Simulation summary

compound  space group  expt.  theory  remark  E_f [eV per atom]
Fe2Se3O9  P63/m  Fe2Se3O9 (phase not stated): formation enthalpy = -1706.2 kJ/mol, or -1.2631 eV/atom (298 K)  PBE+U  -  -1.41
PbAl2SnO6  P-3m1  -  GGA-PBE  -  -1.94
Li2InGaO4  No. 10  -  GGA-PBEsol  -  -1.91
β-sodium disulfide  -  formation enthalpy = -398 kJ/mol for Na2S2 (powder, 298.15 K, experimental value quoted from the National Bureau of Standards tables)  GGA-PBE  doubtful: it includes the strain energy of another functional's geometry  -0.83
In8TeS3Se4  P3m1  -  DFT-LDA  doubtful: it includes the strain energy of another functional's geometry  -0.47
Hg3SSeTe  Imm2  -  optB88-vdW  doubtful: it includes the strain energy of another functional's geometry  -0.27
ordered In1.5Ga0.5O3  No. 146  -  GGA-PBEsol  doubtful: it includes the strain energy of another functional's geometry  -1.68
Al5BP6  No. 156  -  MACE-MPA-0 (machine-learned potential)  -  -0.44
Ba2ZrTiO6  Fm-3m  -  r²SCAN  -  -3.51
In4AlAsSb4  P4mm  -  r²SCAN  doubtful: it includes the strain energy of another functional's geometry  0.08
CrTiHfN3  No. 107  -  WC  doubtful: it includes the strain energy of another functional's geometry  -1.41
Sn2GeSi  P3m1  -  GGA-PBE  -  0.11